HSE06 run on ZrSi₂O₆ (C2/c) finished: theoretical direct band gap = 6.88 eV
HSE06 run on ordered CuInSe₀.₅S₁.₅ (C2) finished: theoretical direct band gap = 1.09 eV [experimental value: CuInSe0.5S1.5 (alloy, I-42d): band gap 1.3 eV (film, spray pyrolysis)]
HSE06 run on Ba₂ZnAs₂ (Ibam) finished: theoretical direct band gap = 1.33 eV
HSE06 run on Sb2Te3 (C2/m) finished: theoretical direct band gap = 0.67 eV, theoretical Eg (with SOC) = 0.45 eV [experimental value: Sb2Te3 (layered quintuple-layer structure, R-3m): band gap 0.2 eV (scanning tunneling spectroscopy)]
r2SCAN0 run on Sc₃Al₅O₁₂ (Ia3̄d) finished: theoretical direct band gap = 7.05 eV, mass density = 3.92 g/cm³, E_hull (compound itself excluded from the hull) = 28 meV atom⁻¹
HSE06 run on K2Pb2Ge2O7 (P-3) finished: theoretical direct band gap = 4.36 eV
HSE06 run on Sr2ErBiO6 (P21/c) (remark: 4f levels left out) finished: theoretical direct band gap = 4.02 eV
HSE06 run on ordered MgSn₀.₅Ge₀.₅N₂ (Pc) finished: theoretical direct band gap = 3.05 eV